Computed values

monoclinic InGaO₃ was studied in GGA-PBE, where its formation enthalpy equals -1.61 eV/atom.
Within r²SCAN, CsHgAs₃O₆ in No. 146 (remark: doubtful) is found to have an a of 9.801 Å and an average distance from the Hg site to its 3 nearest neighbors of 2.420 Å.
Au₅CuSn₆ in No. 164 ((0001) plane strained biaxially by -0.8%) was studied in SevenNet-l3i5 (machine-learned potential), where its mean atomic volume equals 23.0 Å^3/atom.
Zn7SeSTe5 in Cm was studied in SCAN, where its electron effective mass equals 0.11 m_e.
Within r2SCAN+SOC, ordered Ta₀.₅Nb₀.₅P in No. 51 is found to have a formation enthalpy of -0.63 eV/atom.
Within GGA-PBEsol, B2 CoAl in No. 221 (under 6 GPa) is found to have an a of 2.795 Å, a mass per unit volume of 6.532 g/cc, a ⟨dNN⟩ of 2.421 Å, a smallest first-neighbour distance of aluminum of 2.421 Å, a largest Al–ligand distance in the first coordination shell of 2.421 Å and a volume change of -2.868 %. As measured, CoAl (β, CsCl type, Pm-3m) at ambient pressure has a = 2.864 Å. As measured, CoAl (Pm-3m) at ambient pressure has a density of 6.07 g/cm³ (pycnometric).
Within GGA-PBEsol, CaAl₂Si₂ in No. 164 is found to have an a of 4.131 Å, a c of 6.982 Å, a mass per unit volume of 2.417 g/cc and a ⟨dNN⟩ of 2.602 Å. When CaAl2Si2 (P-3m1) is measured, a = 4.137, c = 7.131 Å (trigonal CaAl2Si2-type, 298 K, single crystal X-ray diffraction).
GeCO₄ in No. 216 was studied in SevenNet-l3i5+D3(BJ) (machine-learned potential), where its bulk modulus K equals 162 GPa.
NaCu₃O₂ in No. 166 was studied in GGA-PBEsol (remark: doubtful), where its mean atomic volume equals 14.4 Å^3/atom.
Within PBE+D3(BJ), ordered Sn₀.₅Si₀.₅O₂ in No. 47 (under 5 GPa) is found to have a calculated bandgap of 1.51 eV.
Within rigid-ion Morse (force field), Sr₃Ti₂SnO₉ in No. 123 is found to have a mean atomic volume of 12.5 Å^3/atom.
Within GFN1-xTB (tight binding), SnSi5C6 in P3m1 (-2% uniaxial strain along [1-100]) is found to have an electron effective mass of 0.71 m_e.